Calculated properties

## ThPtSn in F-43m
PET-OMat-S (machine-learned potential) results
enthalpy of formation: -1.07 eV atom⁻¹

## MnSnNP in P3m1
RPBE results
remark: doubtful: it includes the strain energy of another functional's geometry
enthalpy of formation: 0.18 eV atom⁻¹

## Cr4Pb2O9F2 in C2/m
PBE+U results
enthalpy of formation: -2.01 eV atom⁻¹

## orthorhombic Cu3GeTe in Pmmm
SCAN results
remark: doubtful: it includes the strain energy of another functional's geometry
enthalpy of formation: 0.34 eV atom⁻¹

## KTi2CP in P4mm
DFT (PBE) results
remark: doubtful: it includes the strain energy of another functional's geometry
enthalpy of formation: -0.45 eV atom⁻¹

## hexagonal Ge3Ni4Si3 in P-6m2
SevenNet-l3i5 (machine-learned potential) results
enthalpy of formation: -0.30 eV atom⁻¹

## trigonal Nb2P3Ta in P-3m1
SevenNet-0 (machine-learned potential) results
enthalpy of formation: -0.86 eV atom⁻¹

## GeSc2Se2Te2 in Imm2
DFT (PBEsol) results
enthalpy of formation: -0.98 eV atom⁻¹

## rhombohedral InScSe3 in R-3c
SevenNet-l3i5 (machine-learned potential) results
enthalpy of formation: -1.00 eV atom⁻¹

## CdMgTe2 in P3m1
DFT (PBE) results
enthalpy of formation: -0.66 eV atom⁻¹

## hexagonal MoS4V in P-6m2
WC results
remark: doubtful: it includes the strain energy of another functional's geometry
enthalpy of formation: -1.05 eV atom⁻¹

## CdI2-type FeBr2 in P-3m1
DFT (LDA) results
remark: doubtful: it includes the strain energy of another functional's geometry
enthalpy of formation: -0.60 eV atom⁻¹
experimental value: formation enthalpy -250 kJ/mol, or -0.864 eV/atom (trigonal)

## RbLi2CuO2 in I4mm
DFT (PBEsol) results
enthalpy of formation: -1.29 eV atom⁻¹

## orthorhombic GeNi2Si in Pmn2_1
DFT (PBEsol) results
enthalpy of formation: -0.47 eV atom⁻¹

## orthorhombic BaEuP2Pb in Cmc2_1
PBE+U results
enthalpy of formation: -0.77 eV atom⁻¹

## monoclinic CrGa8W in C2/m
DFT (PBEsol) results
remark: doubtful: it includes the strain energy of another functional's geometry
enthalpy of formation: 0.07 eV atom⁻¹

## IrCu in P-6m2
DFT (PBEsol) results
enthalpy of formation: 0.14 eV atom⁻¹

## cubic CoNi2Ru in F-43m
SevenNet-l3i5 (machine-learned potential) results
enthalpy of formation: 0.18 eV atom⁻¹

## rhombohedral AlInSb2 in R3m
PET-MAD-S 1.6 (machine-learned potential) results
enthalpy of formation: -0.24 eV atom⁻¹

## tetragonal Br3Mg2PPb in P4/mmm
DFT (PBE) results
enthalpy of formation: -0.92 eV atom⁻¹

## hexagonal AlO4RbSi in P6_3
DFT (PBEsol) results
enthalpy of formation: -2.86 eV atom⁻¹

## monoclinic Mg4O8SiZr in C2/m
DFT (PBEsol) results
enthalpy of formation: -2.89 eV atom⁻¹

## trigonal CGe2Pb in P3m1
vdW-DF results
enthalpy of formation: 0.47 eV atom⁻¹

## orthorhombic HfO9Pb3Sn2 in Cmmm
LAK results
remark: doubtful: it includes the strain energy of another functional's geometry
enthalpy of formation: -2.14 eV atom⁻¹

## Hf4SiC in Imma
rev-vdW-DF2 results
remark: doubtful: it includes the strain energy of another functional's geometry
enthalpy of formation: -0.35 eV atom⁻¹

## CdHgBe2S4 in P3m1
DFT (PBEsol) results
enthalpy of formation: -0.62 eV atom⁻¹

## trigonal Mg5PbSe6 in P3m1
MACE-MPA-0 (machine-learned potential) results
enthalpy of formation: -1.11 eV atom⁻¹

## orthorhombic O6Si2Ti in C222
DFT (PBEsol) results
enthalpy of formation: -2.93 eV atom⁻¹

## monoclinic AlAs2In7P6 in Pm
DFT (PBE) results
enthalpy of formation: -0.30 eV atom⁻¹

## hexagonal Cs2Te in P6_3/mmc
PET-OMAD-S+D3(BJ) (machine-learned potential) results
enthalpy of formation: -1.09 eV atom⁻¹
experimental value: Cs2Te (Pnma): formation enthalpy -1.254 eV per atom (at 298.15 K, by solution calorimetry)

## tetragonal N2TiW in P4/mmm
MACE-MPA-0 (machine-learned potential) results
enthalpy of formation: -0.90 eV atom⁻¹

## tetragonal InNi6Sn in P4/mmm
MACE-MPA-0 (machine-learned potential) results
enthalpy of formation: -0.12 eV atom⁻¹